Simulation summary

PET-MAD-S 1.6+D3(BJ) (machine-learned potential) predicts that tetragonal B₃N₂As [I-4m2, tetragonal] has an atomic volume of 8.0 A^3/atom.
r2SCAN+D3(BJ) predicts that cubic GaB₃P₄ [P-43m, cubic] has an electron effective mass m* of 0.26 mₑ.
PET-OMat-S (machine-learned potential) predicts that tetragonal Ru₂AgNi [I4/mmm, tetragonal] has a bulk modulus K of 206 GPa.
PBEsol predicts that trigonal B₂NP [P3m1, trigonal] (+5.4% shear strain between [11-20] and [1-100]) has a polycrystalline shear wave velocity of 7.416 km s⁻¹ and a Debye characteristic temperature from elastic data of 1183 K.
PBEsol predicts that rock-salt SrTe [Fm-3m, cubic] has a lattice parameter a of 6.615 Å, a crystal density of 4.939 g/cm³, a ⟨dNN⟩ of 3.307 Å and an average distance between Te and its 6 nearest neighbours of 3.307 Å. In the lab, it shows a = 6.659 Å (powder, X-ray diffraction) and a density of 4.83 g/cm³ (rock-salt).
HSE06 predicts that trigonal CdP₂O₆ [P-31m, trigonal] has a theoretical direct band gap of 6.665 eV.
PET-OMAD-S+D3(BJ) (machine-learned potential) predicts that normal spinel Al₂MgO₄ (-3% biaxial strain in the (001) plane) has a strain energy of 13.86 meV atom⁻¹ and an average in-plane stress (σxx + σyy)/2 (tensile > 0) of -8.164 GPa.
SCAN gives ScGaAlN3 [I4mm] (+4.5% shear strain between [110] and [001]) (remark: doubtful) an electron effective mass m* of 0.31 mₑ.